1. GeSnSe4, sheet, +0.8% biaxial strain in its plane: HSE06 theoretical smallest direct gap 1.077 eV
2. antiperovskite Cr3GaN, -3.6% isotropic strain within the (001) plane: PBE density of states within about 0.2 eV of the Fermi level 0.964 states/eV per atom, energy relative to the unstrained cell 54.85 meV/atom, mean in-plane stress, positive in tension -23.30 GPa
3. hcp elemental iron (P6_3/mmc): MEAM (force field) volume 11.8 Å³/atom [expt.: Fe (Im-3m): volume = 11.73 Å³/atom (diffraction)]
4. Sn3HfO8 (P2/m): PBE theoretical smallest direct gap 1.342 eV
5. ordered AlSe0.5S0.5 (P3m1): PBE+D4 volume 22.9 Å³/atom
6. In2SeS, sheet, +1.5% biaxial strain in its plane: HSE06@PBE (remark: doubtful) ionization potential 6.43 eV
7. Cr2ZrCN2 (I4mm), -2.4% isotropic strain within the (001) plane: r2SCAN magnetic moment 0.86 μB/atom
8. AgBiGe2P4 (I-4), +1% isotropic strain within the (001) plane: LDA volume 22.4 Å³/atom
9. Al3PAs2 (P3m1), (0001) plane strained biaxially by +1.5%, remaining dimensions unchanged: WC theoretical smallest direct gap 1.886 eV
10. ordered Sn0.25Ge0.75 (P-4m2): PBEsol volume 25.7 Å³/atom
11. Ga3PSb2 (Imm2): PET-OMat-S (machine-learned potential) shear modulus (Hill average) 33.12 GPa, Young's modulus (Hill average) 81.80 GPa, Poisson's ratio (Hill average) 0.235, Vickers hardness (empirical estimate) 5.000 GPa, longitudinal speed of sound in a polycrystal 4.363 km/s, transverse speed of sound in a polycrystal 2.568 km/s
12. BaTaNb2O6 (Cm): BLYP theoretical band gap 0.00 eV